* MnAl2VSe5 (Pm, monoclinic): r²SCAN calculated VBM–CBM gap 0.8 eV
* Sc16IrGa6Al9 (Fm-3m, cubic): r²SCAN calculated VBM–CBM gap 0.0 eV
* alpha-BeCl2: HSE06 calculated VBM–CBM gap 7.9 eV
* EuTiCr3As5 (P3m1, trigonal): r²SCAN calculated VBM–CBM gap 0.0 eV
* zinc-blende MnP: r²SCAN calculated VBM–CBM gap 0.0 eV [measured: MnP (Pnma): band gap = 0 eV (a metal, no gap)]
* PdTiO4 (I-4m2): r2SCANh calculated VBM–CBM gap 0.7 eV
* KBaRuF6 (I-4, tetragonal): HSE06 calculated VBM–CBM gap 2.7 eV
* AlPO4 (P-4m2): DD-r2SCANH calculated VBM–CBM gap 9.6 eV [measured: AlPO4 (phase not stated): optical gap = 8.1 eV]
* Cu2FeSc3O7 (R3m): r2SCAN+U calculated VBM–CBM gap 1.0 eV
* ordered Mg1.5Zn0.5Fe2Pd3Al3 (P4/mmm, tetragonal): r²SCAN calculated VBM–CBM gap 0.0 eV
* Mn3IrCu2 (C2/m, monoclinic): r²SCAN calculated VBM–CBM gap 0.0 eV
* Li3ZnGaS4 (Cm), no spin: r²SCAN calculated VBM–CBM gap 2.0 eV
* Si(SeO3)2 (P6_3mc, hexagonal): HSE06 calculated VBM–CBM gap 5.7 eV
* Al4Si2C5 (R-3m, rhombohedral): HSE06 calculated VBM–CBM gap 1.8 eV
* Mn2GaAl(AsO4)4 (C2): r2SCANh calculated VBM–CBM gap 3.3 eV
* Ca2RuH6 (Fm-3m, cubic): r²SCAN calculated VBM–CBM gap 2.8 eV
* PbHgO3 (R-3c, rhombohedral): r²SCAN calculated VBM–CBM gap 0.0 eV
* ordered LuFe2Ge0.5Si0.5C (Amm2, orthorhombic): r²SCAN calculated VBM–CBM gap 0.0 eV
* ZnSnSe2 (Pmn2_1, orthorhombic): r2SCAN+rVV10 calculated VBM–CBM gap 0.4 eV
* Y2TaS5 (P-3, trigonal): r2SCAN+rVV10 calculated VBM–CBM gap 0.1 eV
* Li2PO3F (Pnma, orthorhombic): HSE06 calculated VBM–CBM gap 7.2 eV
* Co2HfSnO6 (Pc, monoclinic): r2SCAN+U+rVV10 calculated VBM–CBM gap 2.9 eV
* Sr4ScO5 (P-3m1): r²SCAN calculated VBM–CBM gap 0.0 eV
* Cd6TeSe5 (P3m1): HSE06 calculated VBM–CBM gap 0.8 eV
* Cs4NaPbNS3 (P1, triclinic): HSE06 calculated VBM–CBM gap 1.4 eV
* SiAs4O12 (P2_1/c, monoclinic): r²SCAN calculated VBM–CBM gap 2.4 eV
* LiAgSn2F10·2H2O (P1, triclinic): HSE06 calculated VBM–CBM gap 4.4 eV
* ilmenite-type TiSnO3 (R-3, rhombohedral): DD-r2SCANH with spin-orbit coupling calculated VBM–CBM gap 2.7 eV [measured: band gap = 1.82 eV (powder, diffuse reflectance)]
* CuCrTiO4 (P-1, triclinic): r2SCAN+U calculated VBM–CBM gap 1.8 eV
* tetragonal rutile SnO2: HSE06 calculated VBM–CBM gap 2.9 eV [measured: band gap = 3.6 eV (rutile, single crystal)]
* CoGaTaS5 (Pnma, orthorhombic): r2SCAN+rVV10 calculated VBM–CBM gap 0.0 eV
* CoF3 (C2/c, monoclinic): HSE06 calculated VBM–CBM gap 4.1 eV